DFT results

PET-OMat-S (machine-learned potential) predicts that CoPdNi4 (#12) (+3% strain applied along the [100] axis) has a volume per atom of 11.7 Å^3/atom. GGA-PBEsol gives BaSrGa6AlIn (Imm2) (+1% biaxial strain in the (010) plane) a volume per atom of 22.8 Å^3/atom. r²SCAN gives TaNbPd4 (Cmmm) a volume per atom of 15.8 Å^3/atom. N12 gives UPS (I4/mmm) a volume per atom of 17.6 Å^3/atom. Measurements on UPS (P4/nmm) find a volume of 19.34 Å³/atom (diffraction). PET-OMat-S (machine-learned potential) gives CoNi3Ge2 (#99) a volume per atom of 12.3 Å^3/atom. PET-MAD-S 1.6 (machine-learned potential) gives Pd2Ge (P4/nmm) (+2.4% biaxial strain in the (001) plane) a volume per atom of 15.9 Å^3/atom. HSE06 predicts that Ta4VMn5 (P4/mmm) (+1% biaxial strain in the (001) plane) has a volume per atom of 13.8 Å^3/atom. r²SCAN predicts that SnGe2SiO8 (P-4) has a volume per atom of 16.8 Å^3/atom. GGA-PBEsol predicts that IrPtCo6Si4 (Pm) (-0.5% biaxial strain in the (001) plane) has a volume per atom of 11.2 Å^3/atom. SCAN predicts that B19 TiPd (Pmma) has a volume per atom of 15.2 Å^3/atom. When TiPd (Pm-3m) is measured, the volume is 16.08 Å³/atom (diffraction). GGA-PBEsol predicts that B20 PtAl (#198) (-2.4% strain applied along the [001] axis) has a volume per atom of 14.4 Å^3/atom. GGA-PBEsol gives MnFeCo16 (#12) a volume per atom of 10.6 Å^3/atom.